DFT (r2SCAN) gives a slab model of the (001) surface of Ti3SiC (thickness: approx. 12 Å, indexing: ordered cell, substitution: Hf for outermost Ti) a work function of 3.95 eV.
HISS gives HfVO4 (P21/c, no. 14) a magnetic moment of 0.17 μB per atom.
PET-MAD-S 1.6 (machine-learned potential) gives Zr2Pt2Ga (C2/c, no. 15) a bulk modulus of 160 GPa.
DFT (LDA) gives Si substituting for Ge in Ti5Ge3 (P63/mcm) (1 in 12) a density of states within about 0.4 eV of the Fermi level of 0.763 states/eV per atom.
r²SCAN+D3(BJ) gives a 2D slab of Hf2ZrNbS8 (Pm, no. 6) (number of layers: 1) a mean distance to the nearest neighbour of 2.516 Å, a height between the outermost atoms of 2.954 Å, a lattice constant a of 3.574 Å and a lattice constant b of 12.43 Å.
PET-OMat-S+D3(BJ) (machine-learned potential) gives a 2D slab of HfZrSe3Te (C2/m, no. 12) (number of layers: 1) a formation energy of -1.10 eV per atom.
DFT (r2SCAN) predicts that Sr2RuZnO6 (I4/m) has a density of states within about 0.4 eV of the Fermi level of 0.324 states/eV per atom, a spin polarisation near the Fermi level of 96.40 % and a largest spin moment on one atom of 1.208 μB.
PBEsol+DMFT predicts that a neutral Co-on-Al antisite in MnCo2Al (P4/mmm) (32-atom cell) has a largest lasting moment of a d shell in the paramagnet of 3.247 μB and a largest instantaneous moment of a d shell of 3.469 μB.
hybrid DFT (HSE06) gives Y2CrMnO6 (P21/c, no. 14) (remark: not the ground state) a magnetic moment of 0.70 μB per atom.
PET-OMat-S+D3(BJ) (machine-learned potential) gives a sheet of Mo2SSe2Te (Cm) (1 layer) a cleavage energy of 0.53 J/m².
DFT (LDA) gives a neutral missing Ni atom (v_Ni) (11-fold site) in ScNi6P4 (P-6m2, no. 187) (33-atom simulation cell) a density of states within about 0.4 eV of the Fermi level of 0.539 states/eV per atom.
DFT (PBEsol) gives TiPt5 (Cmmm, no. 65) a formation energy of -0.63 eV per atom.
DFT (PBEsol) predicts that a neutral missing Ge atom (v_Ge) (site 4 of 4) in Sn3Ge4Si5 (P1, no. 1) (24-atom simulation cell) has a density of states within about 0.4 eV of the Fermi level of 0.208 states/eV per atom.
PET-OMat-S (machine-learned potential) gives a neutral Zn-on-Pt antisite defect (Zn_Pt) in PtAu2Zn (P4/mmm, no. 123) (32 atoms per supercell, pure elements as reference) a formation energy of 0.34 eV.
DFT (PBEsol) predicts that CoAg2Al2 (I4mm, no. 107) has a volume of 14.4 Å³ per atom.
DFT (PBEsol) gives Cr3Se4 (P-1, no. 2) a density of states within about 0.4 eV of the Fermi level of 0.499 states/eV per atom and a largest spin moment on one atom of 2.683 μB. When Cr3Se4 (C2/m) is measured, the ordered moment is 4 μB (for Cr, 4.2 K, Cr I site).
DFT (r2SCAN) predicts that a neutral Co-on-Ag antisite in CoAgAl2 (Fm-3m) (32-atom cell) has a mean outward shift of the defect site's first shell of neighbours of -0.126 Å and a largest shift of a host atom of 0.126 Å.
DFT (PBEsol) predicts that a neutral Nb-on-W antisite defect (Nb_W) (next to 2 Nb and 6 Ta) in Ta2NbW3 (Cmmm, no. 65) (36 atoms per supercell, pure elements as reference) has a formation energy of 0.20 eV.
SOGGA predicts that YNi2Cu (R-3m) (remark: doubtful: it includes the strain energy of another functional's geometry) has a formation energy of -0.22 eV per atom.
DFT (PBEsol) gives Ru4Co3Ir5 (C2) a volume of 12.9 Å³ per atom.
hybrid DFT (HSE06) gives a Si-on-Sn substitution (Si_Sn) in thoreaulite (Ta2SnO6) (1/4 substitution) a calculated widest gap near the Fermi level of 2.034 eV and a calculated gap between filled and empty levels of 2.034 eV.
hybrid DFT (HSE06) gives a neutral missing Ge atom (v_Ge) (site 1 of 4) in SnGe4S2Te3 (Cm, no. 8) (30-atom simulation cell) a calculated widest gap near the Fermi level of 0.542 eV and a calculated gap between filled and empty levels of 0.000 eV.
hybrid DFT (HSE06) gives a Rh-on-Y substitution (Rh_Y) in M'-YTaO4 (1/4 substitution) a calculated widest gap near the Fermi level of 3.581 eV and a calculated gap between filled and empty levels of 3.581 eV. In the lab, undoped YTaO4 (P2/c) shows a band gap of 5.1 eV (powder, absorption edge and luminescence excitation).
vdW-DF2 predicts that Mg2Cd3STe4 (Cm) has a calculated smallest direct gap of 1.014 eV.